{"compound": "Fe₆Sn₃SiGe₂", "space_group": "Immm, orthorhombic", "method": "AM05", "atomic volume [A^3/atom]": 12.9}
{"compound": "B2 AuMg", "space_group": "Pm3̄m, cubic", "method": "BEEF-vdW", "atomic volume [A^3/atom]": 18.5, "experiment": "volume 17.31 Å³/atom (diffraction)"}
{"compound": "CdHg2SeTe2", "space_group": "I-4m2", "method": "Stillinger-Weber (force field)", "atomic volume [A^3/atom]": 31.9}
{"compound": "LaBiAl₂O₆", "space_group": "R3, rhombohedral", "method": "r2SCAN+D3(BJ)-ATM", "atomic volume [A^3/atom]": 10.9}
{"compound": "CsGaH₄", "space_group": "F4̄3m, cubic", "method": "PBEsol", "atomic volume [A^3/atom]": 19.1}
{"compound": "BaNi₂P₂", "space_group": "I4/mmm, tetragonal", "system": "external pressure of 1.5 GPa", "method": "CHGNet 0.3.0 (machine-learned potential)", "atomic volume [A^3/atom]": 18.1}
{"compound": "CB₄Cl₆O", "space_group": "R3m, rhombohedral", "method": "LDA", "atomic volume [A^3/atom]": 18.3, "experiment": "volume 22.69 Å³/atom (292 K, diffraction)"}
{"compound": "CaAg₂Ga₄", "space_group": "I4/mmm, tetragonal", "method": "r2SCAN+SOC", "atomic volume [A^3/atom]": 19.1}
{"compound": "SrCu", "space_group": "R-3m", "method": "PBEsol", "atomic volume [A^3/atom]": 29.9}
{"compound": "InAl2BAs4", "space_group": "P3m1", "method": "PBEsol", "atomic volume [A^3/atom]": 21.8}
{"compound": "Ir₄Pd₂InGa₅", "space_group": "I4/mmm, tetragonal", "method": "PET-OMAD-S (machine-learned potential)", "atomic volume [A^3/atom]": 14.5}
{"compound": "A15 Ta₃Au", "system": "+1% equibiaxial strain in (001)", "method": "EAM (force field)", "atomic volume [A^3/atom]": 19.2, "experiment": "unstrained Ta3Au (Pm-3n): volume 17.78 Å³/atom (diffraction)"}
{"compound": "Sc₃HfZr₂P₆", "space_group": "C2/m, monoclinic", "method": "HSEsol", "atomic volume [A^3/atom]": 17.9}
{"compound": "HfTa₃Ga₄Sb₄", "space_group": "I4mm, tetragonal", "method": "r2SCAN+rVV10", "atomic volume [A^3/atom]": 19.3}
{"compound": "Ta4CP", "space_group": "C2/m", "method": "PBEsol", "atomic volume [A^3/atom]": 15.3}
{"compound": "D022 VAl₃", "space_group": "I4/mmm, tetragonal", "system": "-0.5% equibiaxial strain in (110)", "method": "r2SCAN", "atomic volume [A^3/atom]": 14.3}
{"compound": "Ga₃Sb₃Te₄Se₂", "space_group": "P1̄, triclinic", "method": "r2SCAN", "atomic volume [A^3/atom]": 27.9}
{"compound": "Mg₄LaZn₃", "space_group": "P4/mmm, tetragonal", "method": "r2SCAN+SOC", "atomic volume [A^3/atom]": 22.4}
{"compound": "KLiSe", "space_group": "P4/nmm, tetragonal", "system": "external pressure of 3 GPa", "method": "PBEsol+D3(BJ)", "atomic volume [A^3/atom]": 20.6, "experiment": "KLiSe (P4/nmm) at ambient pressure: volume 24.62 Å³/atom (diffraction)"}
{"compound": "Na₆OTe₂", "space_group": "P3̄m1, trigonal", "method": "SevenNet-l3i5+D3(BJ) (machine-learned potential)", "atomic volume [A^3/atom]": 22.3}
{"compound": "Cs₂SrSn₂Se₄", "space_group": "C2/m, monoclinic", "method": "optB88-vdW", "atomic volume [A^3/atom]": 36.5}
{"compound": "MgPb₂S₃", "space_group": "P3m1, trigonal", "method": "PET-OMAD-S (machine-learned potential)", "atomic volume [A^3/atom]": 29.4}
{"compound": "Pb₂Hg₃Te₅", "space_group": "I4̄m2, tetragonal", "method": "SevenNet-l3i5 (machine-learned potential)", "atomic volume [A^3/atom]": 41.6}
{"compound": "YRhTe", "space_group": "F4̄3m, cubic", "method": "WC", "atomic volume [A^3/atom]": 22.4}